chalcopyrite MgSiP2
functional: HSEsol
calculated minimum direct band gap: 1.85 eV
density: 2.32 g/cm³
formation energy ΔEcp relative to the most competing phases: -65 meV atom⁻¹
measured: band gap 2.34 eV (chalcopyrite, UV-vis-NIR transmittance), density 2.3 g/cm³ (chalcopyrite, 298 K, X-ray)

monoclinic Sc2WC2 (C2/m)
functional: GGA-PBEsol
bulk modulus K: 160 GPa

rhombohedral NiCu6Zn12 (R-3)
functional: r2SCAN+rVV10
bulk modulus K: 126 GPa

monoclinic In3GaN4 (Cm)
functional: HSE06 with spin-orbit coupling where it matters, at 300 K
m*_DOS,e (HSE06): 0.10 m_e

orthorhombic Sc3BO6 (Cmc2_1)
functional: r2SCAN+rVV10
magnetization M: 0.00 μ_B/atom

orthorhombic HfMnGe (Pnma)
functional: r²SCAN
G-modulus: 88 GPa
Young's modulus E: 216 GPa

CuBe2 (Fddd)
functional: r²SCAN
cell volume per atom: 9.1 Å³ per atom

Nb4MoMn (P4/mmm), (103) surface, no spin
functional: r²SCAN
work function φ: 4.51 eV

orthorhombic Ca2AlTiO5 (Ima2)
functional: r²SCAN
density: 3.56 g/cm³
formation energy ΔEcp relative to the most competing phases: 30 meV atom⁻¹
energy of cohesion: 6.22 eV atom⁻¹
DOS at EF: 0.15 per eV per atom

perovskite BaZrS3
functional: r2SCAN+rVV10
cell volume per atom: 24.9 Å³ per atom

monoclinic Mg3ZnGa3 (C2/m), (010) facet
functional: GGA-PBEsol
work function φ: 4.14 eV

orthorhombic Sc5Re2C7 (Cmmm)
functional: the bands' velocities (r2SCAN, with PBEsol's spin-orbit correction)
plasma frequency (r2SCAN, with any SOC correction): 2.91 eV

orthorhombic RbGe3As3 (Pnma)
functional: r2SCAN+rVV10
κL along the highest-κ direction at 300 K (r2SCAN, BTE): 5.69 W/mK

monoclinic HgIn2Te2 (P2_1/m), (001) facet
functional: r2SCAN+rVV10
surface energy per unit area: 0.37 J/m2

SmNi2Ge2 (I4/mmm)
functional: r²SCAN
remark: 4f moments left out
magnetization M: 0.00 μ_B/atom

β-V2O5 (P21/m)
functional: r2SCAN+D4
κL along a at 300 K (BTE, r2SCAN): 6.40 W/mK
κL along b at 300 K (r2SCAN, phonon BTE): 11.06 W/mK
lattice thermal conductivity along the c axis at 300 K (BTE, r2SCAN): 1.86 W/mK
relative weight of four-phonon processes in the scattering of heat-conducting phonons at 300 K (r2SCAN Boltzmann transport): 8.0 %
phonon MFP at 50% of cumulative κL at 300 K from the Boltzmann transport equation with r2SCAN: 17.9 nm
isotopically pure average lattice thermal conductivity at 300 K (r2SCAN, BTE): 6.44 W/mK
measured: V2O5 (Pmmn): thermal conductivity 4.4 W/(m K) (298 K)